Calculated properties

| formula | space group | case | experiment | functional | remark | result |
|---|---|---|---|---|---|---|
| aluminum monoxycarbide | #122 | +2% [100] uniaxial strain, lateral dimensions fixed | - | PET-OMAD-S (machine-learned potential) | - | energy relative to the unstrained cell 2.770 meV/atom; uniaxial stress, positive in tension 3.931 GPa |
| L12 AgCu₃ | #221 | - | - | LAK | - | volume 14 Å³ per atom |
| mercuric fluoride | #62 | - | - | DFT-HSE06 | - | theoretical band gap 2.8 eV |
| ZrAgGa₅ | #123 | - | - | DFT-r2SCAN | - | volume 18 Å³ per atom |
| Ba₃ZnO₄ | #167 | - | - | EV93 | - | mean electron effective mass 0.97 electron masses |
| CdBiS2I | C2/m | - | - | mTASK | - | mean electron effective mass 0.43 electron masses |
| Al₃P₂As | #115 | - | - | DFT-PBEsol | - | hole mass (harmonic mean over directions) 0.337 m_e; shear modulus (Hill average) 43.60 GPa; Young's modulus (Hill average) 111.1 GPa; elastic constant C11 149.3 GPa; elastic constant C12 34.80 GPa |
| TaZr₃C₄ | #221 | - | - | r2SCAN-L | - | formation energy -0.9 eV per atom |
| Ta₂NiIrPt₂Zn₂ | #21 | -1.6% (001) biaxial strain | - | DFT-PBEsol | without LO-TO splitting | highest zone-center phonon frequency 241 cm⁻¹ |
| ordered Ba₀.₂₅Sr₀.₇₅O | #221 | at 6 GPa | - | MS-B86bl | - | volume 18 Å³ per atom |
| sodium tetrachloroindate | #82 | - | - | G0W0+BSE | - | binding energy of the lowest direct exciton 1.879 eV; energy of the lowest bright exciton 5.543 eV; refractive index at 589 nm with excitons 1.578 |
| V₄WRu | #65 | - | - | DFT-HSE06 | - | volume 13 Å³ per atom |
| Sm₂Rh₆BC | #225 | - | - | WC | - | density of states within about 0.4 eV of the Fermi level 1.710 states/eV per atom; spin polarisation near the Fermi level 74.22 %; largest spin moment on one atom 5.268 μB |
| LaHfN₂ | #166 | - | - | DFT (LDA) | - | theoretical band gap 0.0 eV |
| CdHgTeSe | Cm | - | - | DFT-r2SCAN | - | formation energy -0.4 eV per atom |
| Pd2Zn3 | P-3m1 | - | - | rVV10 | - | formation energy -0.4 eV per atom |
| γ-titanium aluminide | - | - | formation enthalpy = -72.7 kJ/mol | PET-OMAD-S (machine-learned potential) | - | formation energy -0.4 eV per atom |
| Fe₂Pd | #65 | - | - | EAM (force field) | without LO-TO splitting | highest zone-center phonon frequency 248 cm⁻¹ |
| Ru3Zn | P-6m2 | - | - | DFT-r2SCAN | doubtful: differences from other cells or methods may come from unequal k-meshes, smearings or other settings; without LO-TO splitting | highest zone-center phonon frequency 280 cm⁻¹ |
| Hf₃MoN₄ | #25 | - | - | r2SCAN+rVV10 | - | formation energy -1.6 eV per atom |
| L12 FePt₃ | - | -1.6% (001) biaxial strain | - | DFT-HSE06 | not the ground state | theoretical band gap 0.0 eV |
| HfRuIrTl | F-43m | on the lattice of HfRuIrAl | - | mBEEF | - | density of states within about 0.2 eV of the Fermi level 0.119 states/eV per atom |
| ordered SrMg₀.₅Zn₀.₅ | #99 | - | - | DFT-HSE06 | - | theoretical band gap 0.0 eV |
| LiZnBO₃ | #2 | - | - | DFT-PBEsol | doubtful | hole mass (harmonic mean over directions) 2.575 m_e |